Simulation summary

[DFT-r2SCAN] Hf3S5Se, sheet (remark: without LO-TO splitting): highest zone-center phonon = 324 cm⁻¹
[PBEsol+D3(BJ)] MgZn4O5 in C2/m, +2.25% uniaxial strain along [001], other dimensions held: theoretical band gap = 1.21 eV; vs observed: Mg0.2Zn0.8O (wurtzite, P63mc): band gap 3.58 eV (film, 300 K, UV-Vis transmittance and reflectance)
[DFT-PBE] TiCl4 in P2/c: electron effective mass = 4.06 electron masses
[DFT (LDA)] ordered Ga0.25Al0.75P0.5As0.5 in Pm, +2.4% uniaxial strain along [001]: electron effective mass = 0.15 electron masses
[GW (G0W0 from PBE)] wurtzite CdSe in P63mc: theoretical band gap = 1.31 eV; vs observed: band gap 1.74 eV (hexagonal)
[GW (G0W0 from PBE)] PbSrTi2O6 in P4/mmm: theoretical band gap = 3.11 eV; vs observed: Pb0.5Sr0.5TiO3 (alloy): optical gap 3.55 eV (film)
[DFT-PBEsol] Al3NPAs in P3m1, +2% biaxial strain in the (0001) plane, other dimensions held: theoretical band gap = 0.00 eV
[HSE06@PBE] β-Si3N4 in P63/m, +1% biaxial strain in the (0001) plane: theoretical band gap = 5.86 eV; vs observed: unstrained Si3N4 (amorphous): band gap 5.0 eV (298 K)